{"compound": "orthorhombic Al2BP3", "space_group": "Imm2", "system": "ε_biax = +2.25% in the (001) plane", "method": "HSE06", "calculated minimum direct energy gap [eV]": 1.969}
{"compound": "trigonal Ca2MgO3", "space_group": "P-3m1", "method": "LDA", "calculated minimum direct energy gap [eV]": 4.217}
{"compound": "monoclinic N2SeS2O2", "space_group": "C2/c", "system": "at 1.5 GPa", "method": "HSE06+D3(BJ)", "calculated minimum direct energy gap [eV]": 2.328}
{"compound": "rhombohedral ThCdNAs", "space_group": "R-3m", "system": "-1.5% strain applied along the [11-20] axis", "method": "HSE06", "calculated minimum direct energy gap [eV]": 1.108, "strain energy [meV per atom]": 1.881, "σ_uniaxial (tensile > 0) [GPa]": -1.941}
{"compound": "Ca2Ta2O7", "space_group": "Fd-3m", "system": "at 7.5 GPa", "method": "r2SCANh", "calculated minimum direct energy gap [eV]": 3.586}
{"compound": "tetragonal Mg5OTe4", "space_group": "I-4m2", "method": "r2SCAN", "calculated minimum direct energy gap [eV]": 2.899}
{"compound": "chalcostibite CuSbS2", "space_group": "Pnma", "system": "-2.4% uniaxial strain along [010], other dimensions held", "method": "PBEsol+D3(BJ)", "calculated minimum direct energy gap [eV]": 0.938, "experiment": "unstrained CuSbS2 (Pnma): smallest direct gap = 1.6 eV (300 K, optical absorption)"}
{"compound": "monoclinic Rb2PdAsP", "space_group": "P2_1/m", "system": "(001) plane strained biaxially by +2.4%, remaining dimensions unchanged", "method": "r2SCAN", "calculated minimum direct energy gap [eV]": 1.350}
{"compound": "wurtzite BAs", "space_group": "P63mc", "system": "+0.5% biaxial strain in the (10-10) plane", "method": "DD-r2SCANH", "calculated minimum direct energy gap [eV]": 2.956, "experiment": "unstrained BAs (F-43m): smallest direct gap = 4.12 eV (298 K, ellipsometry)"}
{"compound": "tetragonal Mg2CuAlSe4", "space_group": "I-42m", "system": "ε_biax = +3% in the (100) plane", "method": "HSE06", "calculated minimum direct energy gap [eV]": 2.598, "strain energy [meV per atom]": 7.836, "direction-averaged in-plane stress σip (positive for tension) [GPa]": 1.701}
{"compound": "cesium silver bismuth chloride double perovskite", "space_group": "Fm-3m", "method": "SCAN", "calculated minimum direct energy gap [eV]": 2.977}
{"compound": "orthorhombic GaAl2N3", "space_group": "Imm2", "system": "-0.75% strain applied along the [001] axis", "method": "DD-r2SCANH", "calculated minimum direct energy gap [eV]": 5.344, "experiment": "GaAl2N3 (alloy, P63mc): band gap = 4.87 eV (film, optical transmittance and reflectance)"}